Computed values

We ran r2SCAN meta-GGA on beta-lithium gallate and found that its ε_elec from r2SCAN is 3.11. In the lab, it shows an electronic permittivity of 3.02 (along c, by spectroscopic ellipsometry).
We ran r2SCAN meta-GGA on AgCu2SbSe4 in I-42m and found that its calculated bandgap is 0.00 eV.
We ran r2SCAN meta-GGA on tetragonal La3Ta2N6 in #139 and found that its minimum principal-axis plasma energy ħω_p,min is 0.37 eV, its plasma frequency anisotropy ω_p,mid/ω_p,max along the principal axes is 1, its flat-surface solar absorptance is 69 %, its visible light transmission (VLT) at 200 nm film thickness is 13 %, its quasi-static Q_LSPR (−ε_1/ε_2) at 555 nm is 0.00 and its R at 555 nm is 28 %.
We ran r2SCAN with the coupling to phonons on rhombohedral Nb2VC2 in #166 and found that its linear specific heat coefficient at the r2SCAN level is 5.63 mJ/(mol K²).
When As3Se2 in R-3m is calculated with r2SCAN+rVV10, the formation energy per atom is -0.02 eV per atom.
When monoclinic Sr2P2Se6 in #14 is calculated with r2SCAN+rVV10, the formation energy per atom is -1.14 eV per atom.
We ran HSE06+D3 on rhombohedral arsenic triselenide in #166 and found that its atomic volume is 21.6 Å³/atom. In the lab, As2Se3 (P21/c) shows a volume of 25.93 Å³/atom (diffraction).
We ran r2SCAN+rVV10 on orthorhombic Rb2Zn5Sb4 in #63 and found that its net transport spin polarization along the majority-spin direction is 0.00 %, its root mean square Fermi velocity is 3.76 10⁵ m/s, its lowest intraband plasma frequency over all polarization directions is 0.46 eV, its product of bulk resistivity and electron mean free path is 690.6 10⁻¹⁶ Ω m², its best-axis resistivity scaling figure of merit ρ_0 × λ is 464.6 10⁻¹⁶ Ω m² and its Drude plasma frequency for E ∥ a is 0.66 eV.
When orthorhombic HfTaN2 in #57 is calculated with r2SCAN, from the Fermi surface, the directionally averaged Drude plasma energy is 3.89 eV.
We ran r2SCAN meta-GGA on tetragonal Hf3Rh in #121 and found that its net transport spin polarization along the majority-spin direction is 0.00 %, its lowest intraband plasma frequency over all polarization directions is 1.52 eV, its plasma frequency maximized over polarization directions is 2.21 eV, its product of bulk resistivity and electron mean free path is 24.4 10⁻¹⁶ Ω m², its best-axis resistivity scaling figure of merit ρ_0 × λ is 16.1 10⁻¹⁶ Ω m² and its resistivity scaling figure of merit ρ_0 × λ (worst axis) is 32.8 10⁻¹⁶ Ω m².
We ran G0W0 from r2SCAN, with spin-orbit coupling where it matters, at 300 K on monoclinic Ag2HgSnTe2S2 in #5 (start: r²SCAN, carriers: electrons) and found that its G0W0 electron density-of-states effective mass is 0.09 m_e.
We ran Meep, on r2SCAN on orthorhombic Ti6CrCo5 in #65 and found that its image contrast of the mask's dense lines is 92.4 % and its reticle-induced offset in best focus between two pitches is 15.1 nm.
We ran Boltzmann equation in the hybrid HSE06 on CuInSnS4 thiospinel in #74 and found that its relative weight of the Wigner coherence term in κ_lat at 300 K (BTE with the HSE06 hybrid functional) is 10.24 %, its lattice thermal conductivity anisotropy ratio κ_max/κ_min at 300 K (BTE, HSE06) is 1.50, its lattice thermal conductivity along the least conductive direction at 300 K (BTE, HSE06) is 1.88 W/mK, its HSE06-BTE average phonon linewidth normalized by frequency at 300 K is 3.90 % and its κ_l,avg (HSE06, T = 300 K) is 2.42 W/mK.
When the (211) surface of MgZnSnO4 in P4122 is calculated with r2SCAN meta-GGA (remark: may be polar), the γ_surf is 1.68 J m-2.
We ran r2SCAN's bands fitted to HSE06's (with spin-orbit coupling) on monoclinic InSbSe in #6 and found that its bandgap of the input band structure (HSE06 with SOC) is 1.30 eV.
When CaCu4In in F-43m is calculated with DFT (PBEsol), the crystallographic density D_x is 7.48 g cm⁻³, the energy relative to competing phases is -2 meV/atom and the D(E_F) is 0.46 per eV per atom.
We ran Meep, on r2SCAN with the gap of HSE06 on monoclinic scandium dioxide in #12 and found that its ER of the wire-grid polarizer (WGP) at 193 nm is 9.6 dB and its wire-grid polarizer transmittance at 193 nm is 43 %.
When tetragonal manganese(II,III) oxide in #141 is calculated with HSE06, on the structure from r2SCAN, of the electrons alone, at long wavelengths, the optical birefringence is 0.290 and the refractive index (RI) is 2.176. Measurements on Mn3O4 (I41/amd) find a size of the birefringence of 0.31 (hausmannite, at 589 nm) and a refractive index of 2.46.
When CuGeF6 in P-1 is calculated with r2SCAN meta-GGA, the largest atomic magnetic moment is 0.81 μB, the net magnetization is 0.00 T and the min(E_non-FM) − E_FM is -1 meV per magnetic atom.
When cubic Tl3RhF6 in #225 is calculated with r2SCAN+rVV10, the formation energy per atom is -1.91 eV per atom.
We ran r2SCAN meta-GGA on T2-MgAl2C2 in #164 and found that its shear modulus μ is 101 GPa and its Young's modulus is 245 GPa.
We ran r2SCAN meta-GGA on tetragonal ScZr4N5 in #87 and found that its atomic volume is 11.9 Å³/atom.
When tetragonal V8O in #139 is calculated with r2SCAN meta-GGA, the shear modulus μ is 84 GPa and the Young's modulus is 222 GPa.
We ran r2SCAN+rVV10 on Y3Ru2Hg in P4/mmm and found that its net magnetization is 0.00 μB per atom.
When rhombohedral C5N4 in #161 is calculated with r2SCAN meta-GGA, the bulk modulus K is 2 GPa. As measured, it has a bulk modulus of 4.4 GPa (equation of state under compression).
We ran r2SCAN meta-GGA on a (-111) slab of triclinic CeHf3O8 in #1 (remark: may be polar) and found that its γ_surf is 1.28 J m-2.
When perovskite SrBiO3 is calculated with G0W0 from r2SCAN (with r2SCAN's spin-orbit coupling added), the calculated lowest direct energy gap at the G0W0 level including spin–orbit interaction is 2.03 eV and the calculated direct QP gap minus fundamental QP gap (G_0W_0, SOC included) is 0.83 eV.
We ran r2SCAN+rVV10 on 1T-CrTe2 in P-3m1 and found that its crystallographic density D_x is 6.54 g cm⁻³, its energy relative to competing phases is 18 meV/atom, its cohesive energy per atom is 3.28 eV per atom and its D(E_F) is 0.43 per eV per atom.
We ran r2SCAN meta-GGA on orthorhombic Pt2InGa in #59 and found that its plasma frequency anisotropy ω_p,mid/ω_p,max along the principal axes is 0.89, its flat-surface solar absorptance is 38 %, its visible light transmission (VLT) at 10 nm film thickness is 29 %, its quasi-static Q_LSPR (−ε_1/ε_2) at 633 nm is 0.14, its R at 633 nm is 53 % and its difference in reflectivity between polarization directions at a wavelength of 633 nm is 28 points.
We ran r2SCAN+rVV10 on trigonal tin ditelluride in #164 and found that its crystallographic density D_x is 6.42 g cm⁻³, its energy relative to competing phases is 50 meV/atom, its cohesive energy per atom is 2.97 eV per atom and its D(E_F) is 0.32 per eV per atom.
We ran r2SCAN+rVV10 on hexagonal LiNb2B6 in #191 and found that its formation energy per atom is -0.65 eV per atom.
We ran G0W0 with spin-orbit coupling on tetragonal Mg2ZnN2 in #139 and found that its calculated bandgap is 1.61 eV.